| formula | symmetry | case | functional | remark | result | experimental value |
|---|---|---|---|---|---|---|
| In4AlAs5 | Cm | - | DFT (r2SCAN) | - | a 7.367 Å; lattice constant b 21.29 Å; lattice parameter c 4.255 Å | - |
| tetragonal CoZr2 | I4/mcm, No. 140 | - | HISS | - | near-Fermi-level density of states (DOS, window half-width ≈ 0.4 eV) 0.678 states/eV per atom | - |
| TeSO4 | Cc | neutral O vacancy (site 4 of 4), 24-atom cell | hybrid DFT (HSE06) | - | mean outward NN displacement Δr around the defect -0.068 Å; maximum host-atom displacement Δr_max 0.310 Å | - |
| K6CdTe4 | P63mc | neutral Cd vacancy, 44-atom cell | DFT (r2SCAN) | - | mean outward NN displacement Δr around the defect -0.039 Å; maximum host-atom displacement Δr_max 0.121 Å | - |
| rhombohedral Zn4CdSe2Te3 | R3m, No. 160 | - | DFT-PBEsol | - | second-order elastic constant C33 98.45 GPa; second-order elastic constant C44 18.86 GPa; Poisson's ratio from the Hill-averaged bulk and shear moduli 0.313; longitudinal sound velocity vl (polycrystalline) 3.779 km s⁻¹; transverse sound velocity vt of the polycrystalline aggregate 1.970 km s⁻¹; Debye temperature from elastic wave velocities 219.4 K | - |
| Sr4PBiO | I4mm | Sn substituting for Bi, 1 in 5 | DFT (r2SCAN) | - | a 4.881 Å; lattice parameter c 17.36 Å; average bond length at the dopant site (9 nearest neighbors) 3.508 Å; atomic volume change ΔΩ/Ω0 0.092 % | - |
| Si8C7Ge | Pmm2 | - | r²SCAN+D3(BJ) | - | near-Fermi-level density of states (DOS, window half-width ≈ 0.4 eV) 0.062 states/eV per atom | - |
| monoclinic TlBeCl3(110) | C2/m, No. 12 | 6.8 Å slab | r²SCAN+rVV10 | - | IP 7.15 eV | - |
| InGa5TeSe5 | Cm | - | r²SCAN+rVV10 | doubtful: it includes the strain energy of another functional's geometry | ΔEf -0.60 eV atom⁻¹ | - |
| hexagonal CuAuBa2As2 | P-6m2, No. 187 | - | DFT-PBEsol | - | ΔEf -0.84 eV atom⁻¹ | - |
| tetragonal Nb2ZrN(100) | P4/nmm, No. 129 | 6.6 Å slab | hybrid DFT (HSE06) | doubtful: it includes the strain energy of another functional's geometry | surface energy γ 2.53 J/m² | - |
| ZnHf2Si | - | (010) slab, slab thickness of about 9 Å, indexed in the ordered cell, Zn atoms nearest the surface replaced with Hg | hybrid DFT (HSE06) | - | work function 4.29 eV | - |
| rhombohedral TlCaTeI | R3m, No. 160 | 2D sheet, 1-layer | HSE06+BSE | - | ground-state direct-exciton binding energy 0.703 eV; photon energy of the first optically allowed exciton resonance 2.427 eV | - |
| tetragonal AlZn3Pt4Sr2 | P-4m2, No. 115 | - | PET-OMat-S (machine-learned potential) | - | GH 25.77 GPa; Young's modulus E in the Hill approximation 70.47 GPa; second-order elastic constant C11 120.0 GPa; second-order elastic constant C12 56.64 GPa; second-order elastic constant C13 80.72 GPa; second-order elastic constant C33 130.0 GPa | - |
| tetragonal Zn4Mg5 | I4/mmm, No. 139 | - | hybrid DFT (HSE06) | doubtful: it includes the strain energy of another functional's geometry | ΔEf 0.01 eV atom⁻¹ | - |
| tetragonal Co3Fe13 | P4/mmm, No. 123 | neutral antisite Fe on the Co sublattice (Fe_Co) (site 1 of 3), 32-atom simulation cell | BEEF-vdW | - | near-Fermi-level density of states (DOS, window half-width ≈ 0.4 eV) 0.763 states/eV per atom; DOS spin polarization near EF 13.53 %; net magnetic moment of the simulation cell (spin only) 73.67 μ_B; maximum atom-resolved spin moment 2.492 μ_B | - |
| Ag2CuIn4 | C2/m | (001) surface, 10.5 Å film | hybrid DFT (HSE06) | - | work function 3.96 eV | - |
| rhombohedral CrRbSe2(11-20) | R3m, No. 160 | 7.6 Å slab | DFT (r2SCAN) | - | IP 3.48 eV | - |
| orthorhombic Lu2Y2S3O4 | Amm2, No. 38 | - | TM | - | calculated band gap 2.24 eV | - |
| monoclinic MgLiCl2Br | P2_1/m, No. 11 | - | PET-OMat-S (machine-learned potential) | - | ΔEf -1.88 eV atom⁻¹ | - |
| tetragonal InFe2Hf3(101) | P4/mmm, No. 123 | 11.7 Å slab | mBEEF | doubtful: it includes the strain energy of another functional's geometry | surface energy γ 2.00 J/m² | - |
| rhombohedral W6Ti(11-20) | R-3, No. 148 | 5.9 Å slab | DFT (r2SCAN) | - | surface energy γ 3.81 J/m² | - |
| SrAgCuGe2 | I-4m2 | Al substituting for Ge, 25% Al | AM05 | - | near-Fermi-level density of states (DOS, window half-width ≈ 0.4 eV) 0.353 states/eV per atom | - |
| hexagonal Ga2PdHf6(10-10) | P-62m, No. 189 | 13.5 Å slab | DFT-PBEsol | - | surface energy γ 2.12 J/m² | - |
| trigonal TaSi2 | P3_212, No. 153 | - | DFT (LDA) | - | near-Fermi-level density of states (DOS, window half-width ≈ 0.4 eV) 0.302 states/eV per atom | - |
| orthorhombic WMnAl2O8 | Cmmm, No. 65 | Al-site Mg (Mg_Al), 1 in every 4 substituted | TASK | - | net magnetic moment of the simulation cell (spin only) 4.998 μ_B; maximum atom-resolved spin moment 3.029 μ_B | - |
| orthorhombic AlGa2PtLa(100) | Imm2, No. 44 | 8.5 Å slab | rev-vdW-DF2 | doubtful: it includes the strain energy of another functional's geometry | surface energy γ 1.36 J/m² | - |
| MoCuO4-III | - | Mo-site Co (Co_Mo), 1 in every 4 substituted | vdW-DF2 | not the ground state; doubtful: it includes the strain energy of another functional's geometry | substitution energy E_sub 6.30 eV | - |
| hexagonal RhYMg(10-10) | P-62m, No. 189 | 6.3 Å slab | optB88-vdW | - | near-Fermi-level density of states (DOS, window half-width ≈ 0.2 eV) 0.439 states/eV per atom | - |
| tetragonal AlZn3Zr4 | P4/mmm, No. 123 | neutral antisite Al on the Zn sublattice (Al_Zn) (site 1 of 2), 32-atom supercell, referenced to the pure elements | DFT-PBEsol | - | formation energy E_f -0.36 eV | - |
| monoclinic V2MgCl6 | C2/m, No. 12 | neutral Cl vacancy (Vac_Cl) (next to 2 Mg and 1 V), 27-atom supercell, referenced to the pure elements | DFT (r2SCAN) | not the ground state; doubtful: it includes the strain energy of another functional's geometry | formation energy E_f 4.48 eV | - |
| tetragonal Pb2SSe(110) | I4_1/amd, No. 141 | 8.5 Å slab | HISS+SOC | - | calculated band gap 1.49 eV | bulk PbS0.5Se0.5 (alloy, Fm-3m): band gap 0.33 eV (300 K) |